thallous arsenate (Tl₃AsO₄) in P6₃, No. 173 / HSE06 / magnetization M: 0.00 μB per atom
CuGa₃O₅ in C2/m, No. 12 / r2SCAN+U+rVV10 / bulk modulus: 180 GPa
beryllium polonide (BePo) in P6₃mc, No. 186, (112̄0)-oriented surface, sites: 1 / the study of adsorption in the RPA (on RPBE's orbitals and r2SCAN+rVV10's structures) / CO adsorption energy (RPA): -0.44 eV
Zn2Si5O12 in P1 / r2SCAN / E_form: -2.69 eV/atom
K₂Sb₃Zn₃ in P6₃/mcm, No. 193 / r2SCAN+rVV10 / crystal density: 3.87 g/cc / formation energy ΔEcp relative to the most competing phases: 156 meV/atom / cohesive energy (E_coh): 2.14 eV/atom / electronic DOS g(EF): 0.62 per eV per atom
CuHNi₃ in Pm3̄m, No. 221 / r2SCAN / largest site-resolved magnetic moment: 0.41 μB / μ0M: 0.30 T / abs(P(EF)): 56 % / energy of the lowest non-ferromagnetic order relative to the ferromagnetic state: 23 meV per magnetic atom
Ge₂HoNaTe₄ in R3̄m, No. 166 / r2SCAN+rVV10 / elastic shear modulus: 23 GPa / Young's modulus of elasticity: 58 GPa
Zn6SiCl16 in I-43m, Al on Zn's site / the study of a defect in HSE06 (with r2SCAN's lattice and size correction) / HSE06 aluminum donor ionization energy: 1.21 eV / EA − E_VBM of the defect (HSE06): 4.68 eV / HSE06-calculated depth ΔE of the deepest defect level from the closer of Ec and Ev: 1.21 eV
BiBrCdO₂ in P2₁/m, No. 11 / r2SCAN+D4 / crystal density: 7.23 g/cc
Hf₄N₃ in R3m, No. 160 / r2SCAN / magnetization M: 0.10 μB per atom
Ga10SbP9 in Cm / HSE06 / bandgap calculated with spin–orbit coupling (SOC): 1.30 eV
AlAs₂LiRb₂ (010) in Cmce, No. 64 / HSE06, as a correction to r2SCAN+rVV10 / ionization energy I from DFT-HSE06: 1.70 eV / HSE06 electron affinity of the most stable surface: -0.61 eV
VRh4Cd4Zn in Cmmm / r2SCAN / bulk modulus: 113 GPa
In₄Se₅ in Pbcm, No. 57 / r2SCAN+rVV10 / elastic shear modulus: 10 GPa / Young's modulus of elasticity: 25 GPa
Al₅V₅O₂₀·H₂O in P1, No. 1 / r2SCAN / crystal density: 1.96 g/cc / formation energy ΔEcp relative to the most competing phases: 51 meV/atom / cohesive energy (E_coh): 5.85 eV/atom
O₁₄PdRe₂TeZn₂ in P3̄1c, No. 163 / r2SCAN+rVV10 / E_form: -1.43 eV/atom
Au₂Ba₂Pt in Amm2, No. 38 / r2SCAN / atomic volume: 29.5 Å³ per atom
CaMg₃Te₄ in P3̄m1, No. 164 / HSE06 / calculated band gap Eg: 2.31 eV
Os₂Pr in Ama2, No. 40 / r2SCAN+rVV10 / atomic volume: 18.9 Å³ per atom [measured: Os2Pr (Fd-3m): volume = 18.75 Å³/atom (diffraction)]
Ba₂LaO₆Re in P1̄, No. 2 / r2SCAN / E_form: -2.82 eV/atom
Ba₂Cs₂O₄Sr in P3m1, No. 156 / r2SCAN+rVV10 / calculated band gap Eg: 1.79 eV
H₂Na₂TeZn in Cmc2₁, No. 36 / r2SCAN+rVV10 / crystal density: 3.81 g/cc / cohesive energy (E_coh): 2.35 eV/atom
ordered ZnGa₀.₇₅Al₁.₂₅O₄ in P2, No. 3 / HSE06 / atomic volume: 9.8 Å³ per atom
ordered Ga₀.₂Al₀.₈N (0001) in R3m, No. 160 / r2SCAN+rVV10 (remark: may be polar) / E_surf: 3.56 J/m^2